Pd$_2$InSb (P2$_1$/c, No. 14), (001)-oriented surface, 9.2 Å film by DFT (LDA) → work function 4.52 eV
K$_2$S$_3$ (Cmc2$_1$, No. 36), (100)-oriented surface, 14.3 Å film by DFT (LDA) → ionization energy 4.81 eV
SrGa$_2$Al$_6$ (P4/mmm, No. 123), neutral aluminum vacancy (site 3 of 3), 36-atom cell by DFT (r2SCAN) (remark: doubtful) → density of states within about 0.4 eV of the Fermi level 0.378 states/eV per atom
BaSe$_3$ (Pc, No. 7) by evGW0@r²SCAN → calculated widest gap near the Fermi level 1.669 eV, calculated gap between filled and empty levels 1.669 eV; vs measured: BaSe3 (P-421m): band gap 1.6 eV (powder, optical absorption edge)